Computed values

crystal  symmetry  system  measured  theory  remark  result
TlY2CsSe4  P-6m2, hexagonal  -  -  MS-B86bl  -  CBM effective mass 0.71 m₀
Ni4ZrTi2Sb4  I-42m, tetragonal  -  -  PBEsol  -  average volume per atom 18.5 Å³/atom
AlNiHf4  I422, tetragonal  -  -  r2SCAN+rVV10  -  density of states N(E) averaged over approximately EF ± 0.2 eV 1.049 states/eV per atom
titanium dioxide (TiO2)  C2/m, monoclinic  using the HfO2 cell parameters  unstrained TiO2 (anatase, I41/amd): smallest direct gap = 3.5 eV  TPSSh  -  calculated lowest direct band-gap energy E_dir 3.032 eV
In2Pd4YCa  P-6m2, hexagonal  -  -  r²SCAN  -  a 4.582 Å; c-axis lattice parameter 8.986 Å; density 7.971 g/cc; mean nearest-neighbour distance 2.804 Å
LuMgNO  P4/mmm  +3% biaxial strain in the (110) plane  -  r²SCAN  without LO-TO splitting  highest optical phonon frequency at Γ 487 1/cm
Ba2CaSnSe3S  Pm  -  -  PBEsol  -  highest Γ-point phonon frequency of the simulation cell 193.1 1/cm; excess enthalpy over a mechanical mixture of P2/m Ba2CaSnSe4 and P2/m Ba2CaSnS4 3.405 meV per atom
CdAgNaGeSe4  I-4, tetragonal  uniaxial strain ε = +1% along [100]  -  r²SCAN  -  elastic strain energy 0.208 meV per atom; σ (uniaxial, tension positive) 0.246 GPa
Al3CuZr3Si2  P-62m, hexagonal  -  -  PBEsol  -  elastic stiffness constant C44 113.0 GPa; VRH Poisson's ratio 0.254; polycrystalline P-wave velocity 6.733 km/s; polycrystalline transverse sound velocity 3.869 km/s; elastic Debye temperature θD 504.6 K
CdZn5S4Te2  Cm  -  -  r2SCAN+rVV10  -  average volume per atom 23.0 Å³/atom
AlPdTi  P63/mmc, hexagonal  (0001) plane strained biaxially by -1%  -  PET-OMAD-S (machine-learned potential)  -  average volume per atom 14.8 Å³/atom
Bi2ZnTe  R3m, rhombohedral  using the ZnSb2Te cell parameters  -  r2SCAN+rVV10  -  calculated band gap 0.00 eV
Li4AgBr5  R3m  -  -  vdW-DF-cx  without LO-TO splitting  highest optical phonon frequency at Γ 376 1/cm
Zn2FeMnY4C2  I4/mmm, tetragonal  -  -  PET-OMat-S (machine-learned potential)  -  bulk elastic modulus 97 GPa
Pd2Nb3Zr5  Amm2, orthorhombic  -  -  HSE06  doubtful: it relaxed to a cell whose proportions differ from the given one's by over 8%  average volume per atom 19.8 Å³/atom
YLaCN2O2  P3m1, trigonal  -  -  mBEEF  -  calculated lowest direct band-gap energy E_dir 4.463 eV
ordered Rb0.5Na0.5Br  R-3m, rhombohedral  -  -  r2SCAN0+SOC  -  calculated band gap 6.19 eV
WNb2C2  R3m, rhombohedral  -  -  PBEsol  -  elastic stiffness constant C33 486.0 GPa; elastic stiffness constant C44 147.5 GPa; unscreened plasma energy averaged over polarisation directions 5.900 eV; bare in-plane plasma frequency ωp,ab 5.497 eV; Drude plasma frequency for light polarized along c 6.634 eV; direction-averaged ρλ 8.376 10⁻¹⁶ Ω m²
Ga2GeTe  I-42d, tetragonal  (001) plane strained biaxially by +3%  -  r²SCAN  -  out-of-plane strain normal to (001) -2.594 %
HgCd2Se3  P3m1, trigonal  -  -  HSE06  -  calculated band gap 0.79 eV
Mg3Zn2Te5  I-4m2  -  -  r2SCAN+rVV10  -  E_form -0.81 eV atom⁻¹
TiZr2S5Se  Cm, monoclinic  -  -  r2SCAN+rVV10  -  density 3.900 g/cc; mean nearest-neighbour distance 2.507 Å; a 13.27 Å; lattice constant b 3.616 Å; c-axis lattice parameter 8.649 Å; β (conventional cell) 105.6 °
Zn2SnSiAs4  I-42m  +1.6% biaxial strain in the (001) plane  -  HSE06  -  lowest optical phonon frequency at Γ (imaginary shown as negative) 72.80 1/cm
Zn3MgCdSTe4  Cm, monoclinic  -  -  HSE06  -  E_form -0.73 eV atom⁻¹
InCu2Rh  P4/mmm, tetragonal  -  -  SevenNet-l3i5 (machine-learned potential)  -  E_form -0.12 eV atom⁻¹
InAgSr  C2/m, monoclinic  -  -  PET-OMat-S (machine-learned potential)  -  Hill-averaged shear modulus GH 13.82 GPa; Hill Young's modulus EH 36.98 GPa; VRH Poisson's ratio 0.338; polycrystalline P-wave velocity 3.059 km/s; polycrystalline transverse sound velocity 1.513 km/s; elastic Debye temperature θD 165.6 K
Zr2SnS3Se3  P3m1, trigonal  -  -  MACE-MPA-0+D3(BJ) (machine-learned potential)  -  E_form -1.16 eV atom⁻¹
InNi2Zn  P4/mmm, tetragonal  -  -  SevenNet-0 (machine-learned potential)  -  average volume per atom 13.9 Å³/atom
YLu3O8  Cm  -  -  r²SCAN  -  highest Γ-point phonon frequency of the simulation cell 915.6 1/cm; excess enthalpy over a mechanical mixture of C2/m YO2 and C2/m LuO2 2.735 meV per atom
MgGaAlO4  R3m  on the lattice of MgInAlO4  -  HSE06  -  calculated lowest direct band-gap energy E_dir 3.923 eV
nitrogen dioxide (NO2)  Im-3, cubic  at 2 gigapascals  NO2 (Im-3) at ambient pressure: highest zone-centre phonon = 1724 cm⁻¹ (Raman)  rVV10  without LO-TO splitting  highest optical phonon frequency at Γ 1696 1/cm
PdPtLa2P2  P-6m2, hexagonal  (0001) plane strained biaxially by -2%  -  r²SCAN  -  average volume per atom 20.8 Å³/atom